Calculated properties

[DFT (PBEsol)] ordered CdTe0.25S0.75 [#215], +1.6% uniaxial strain along [111]: atomic volume = 27.1 Å3/atom
[DFT (PBEsol)] RuCoAl2 [#123]: density of electronic states g(E) within roughly 0.2 eV on either side of the Fermi level = 0.579 states/eV per atom, average v_F = 3.792 10⁵ m/s
[PBE+D3(BJ)] MgSnO2 [Pm]: length of lattice vector a = 6.162 Å, length of lattice vector b = 4.012 Å, cell parameter along the c axis = 8.365 Å, density ρ = 4.284 g/cc, nearest-neighbor distance averaged over all atoms = 2.051 Å, interaxial angle β in the conventional cell = 100.2 °
[HSE06@PBE] Mg2SnSiN4 [#82], +3% biaxial strain in the (100) plane: calculated E_g^dir = 3.342 eV
[PET-OMat-S (machine-learned potential)] GeSi2C3 [#119]: c44 = 206.3 GPa
[r²SCAN+D3(BJ)] Se [P3121] (remark: doubtful: it relaxed to a cell whose proportions differ from the given one's by over 8%): calculated E_g^dir = 1.246 eV; vs measured: smallest direct gap 1.95 eV (at an unstated temperature)
[PET-MAD-S 1.6 (machine-learned potential)] SiGe [Amm2], +1.2% biaxial strain in the (100) plane (remark: without LO-TO splitting): highest optical phonon frequency at Γ = 452 cm^-1; vs measured: Si0.5Ge0.5 (diamond-type random alloy, Fd-3m): highest zone-centre phonon 490 cm⁻¹ (film, 300 K, Raman scattering)
[DFT-LDA] cubic rubidium magnesium fluoride: bulk elastic modulus = 89 GPa